Calculated properties

According to r²SCAN, monoclinic ordered Sc0.25In0.25Al0.5N in P2/m (+2% biaxial strain in (001), no Poisson relaxation) has a mean distance to the nearest neighbour of 2.141 Å, a shortest distance from In to its first shell of neighbours of 2.278 Å and a longest distance from In to its first shell of neighbours of 2.293 Å.

At the PBEsol level, tetragonal RbCdF2Br in P4mm shows a mean electronic relative permittivity of 2.699, a long-wavelength refractive index (mean over directions) of 1.643 and a birefringence (extraordinary less ordinary index) of 0.071.

According to SevenNet-0 (machine-learned potential), hexagonal Sc3NiAl5 in P-62m has a volume of 17.7 Å³/atom.

At the r²SCAN+rVV10 level, trigonal SnPbGe2Te6 in P312 (under biaxial strain of -1% in the (0001) plane) shows a volume of 32.8 Å³/atom.

At the PBEsol+DMFT level, SrNiAuZn2 in Cmcm shows a largest lasting moment of a d shell in the paramagnet of 0.051 μB, a largest instantaneous moment of a d shell of 0.871 μB and a mass enhancement of the quasiparticles of 1.119.

According to PET-OMAD-S (machine-learned potential), tetragonal SrYSi in I4/mmm (remark: without LO-TO splitting) has a top optical phonon of 252 cm-1.

At the PET-OMat-S+D3(BJ) (machine-learned potential) level, orthorhombic GeH3Cl in Cmc21 (under an applied pressure of 1.5 GPa) shows a lowest optical phonon at the zone centre (negative if imaginary) of 50.93 cm⁻¹.

According to r²SCAN, tetragonal CaPd2PGe in I4mm has a resistivity times mean free path, ρλ (along c) of 10.11 10⁻¹⁶ Ω m².

At the PBEsol level, tetragonal NaGaTe2 in I4/mcm shows an energy of formation of -0.57 eV/atom.

According to HSE06, Ta2SiGe in Amm2 (remark: doubtful) has a mean Fermi velocity of 6.221 10⁵ m/s.

At the PET-OMat-S (machine-learned potential) level, rhombohedral ordered In0.5Al0.5P0.25Sb0.75 in R3m (remark: without LO-TO splitting) shows a top optical phonon of 402 cm-1.

According to HISS, At2Cl in C2 (on the lattice of At2Br) has a computed smallest direct gap of 1.521 eV.

According to rVV10, monoclinic V2S5 in P21/m has a volume of 20.9 Å³/atom.

According to PBEsol, In2GaAlSe4 in C2 (+4.5% biaxial strain in the (001) plane, other dimensions held) has an energy relative to the unstrained cell of 18.14 meV/atom and a mean in-plane stress, positive in tension of 2.155 GPa.

At the SOGGA level, tetragonal Lu10CuAu in I4/mmm shows a volume of 25.1 Å³/atom.

According to PBEsol, rhombohedral Ti2In2N in R-3m has an elastic constant C33 of 238.2 GPa, an elastic constant C44 of 49.37 GPa, a Poisson's ratio (Hill average) of 0.285, a longitudinal speed of sound in a polycrystal of 5.249 km/s, a transverse speed of sound in a polycrystal of 2.879 km/s and an elastic Debye temperature of 378.1 K.

At the r²SCAN+D3(BJ)-ATM level, tetragonal ordered Cd0.8Zn0.2S0.8Te0.2 in I-4m2 shows an energy of formation of -0.78 eV/atom.

At the r²SCAN level, monoclinic Sr5MgO6 in C2/m (under biaxial strain of +1% in the (100) plane) shows a longest distance from Sr to its first shell of neighbours of 2.705 Å and a strain normal to the (100) plane of -0.659 %.

According to HSE06, α-Ta2C in P-3m1 has a volume of 13.7 Å³/atom. Experiment gives it a volume of 13.77 Å³/atom (293 K, diffraction).

At the HSE06 level, CaSe2 in C2/c (on the lattice of SrSe2) shows a computed band gap of 1.44 eV.

According to SevenNet-l3i5 (machine-learned potential), trigonal Ti3C2N in P-3m1 (+2.4% [1-100] uniaxial strain) has a volume of 10.2 Å³/atom.

At the HSE06 level, tetragonal RuO2 in P42/mnm (strained +1.12% in shear between [100] and [001]) shows a computed band gap of 0.00 eV. Measurements on unstrained RuO2 (rutile, P42/mnm) find a band gap of 0 eV (metallic, no gap).

According to LDA, tetragonal ZrGeSb in P4/nmm (+1% [001] uniaxial strain) has a density of states within about 0.2 eV of the Fermi level of 0.348 states/eV per atom, an energy relative to the unstrained cell of 1.285 meV/atom and a uniaxial stress, positive in tension of 1.917 GPa.

According to PBEsol, InGa4P5 in R3m has an elastic constant C13 of 40.05 GPa, an elastic constant C33 of 165.3 GPa, an elastic constant C44 of 41.26 GPa, a Poisson's ratio (Hill average) of 0.254, a Vickers hardness (empirical estimate) of 7.086 GPa and a longitudinal speed of sound in a polycrystal of 5.747 km/s.